Simulation summary

trigonal ZnFe₄Mn₃Ta₃Hf (space group P3m1, trigonal)
functional: r²SCAN
bulk modulus: 145 GPa

monoclinic SnCr₅ (space group C2/m, monoclinic)
functional: r²SCAN
bulk modulus: 93 GPa

NaScGaZr2N5 (space group R3m)
functional: r²SCAN
bulk modulus: 154 GPa

BaLaAgFeO5 (space group P4/nmm)
functional: r²SCAN+U
bulk modulus: 117 GPa

A15 triniobium aluminide
functional: r²SCAN
bulk modulus: 168 GPa
experimental value: bulk modulus 177 GPa (powder)

Sr-åkermanite (strontium magnesium disilicate)
functional: r²SCAN
bulk modulus: 95 GPa
experimental value: bulk modulus 107 GPa (high-pressure synchrotron X-ray diffraction)

monoclinic Mo₁₂CoMg₁₁O₄₈ (space group C2, monoclinic)
functional: r²SCAN+U
bulk modulus: 22 GPa

tetragonal ferrosoferric oxide (space group I4₁/amd, tetragonal)
functional: r²SCAN+U
bulk modulus: 177 GPa
experimental value: Fe3O4 (magnetite, Fd-3m): bulk modulus 183 GPa (static compression)

cubic AuTh₄As₃ (space group Pm-3m, cubic)
functional: r²SCAN+rVV10
bulk modulus: 106 GPa

tetragonal ThCu₂O₄ (space group P4₂/nnm, tetragonal)
functional: r²SCAN+U
bulk modulus: 182 GPa

hexagonal Re₂C (space group P6₃/mmc, hexagonal)
functional: r²SCAN
bulk modulus: 426 GPa
experimental value: bulk modulus 405 GPa (powder XRD under compression)

ReIrB2 (space group P-6m2), no spin
functional: r²SCAN
bulk modulus: 349 GPa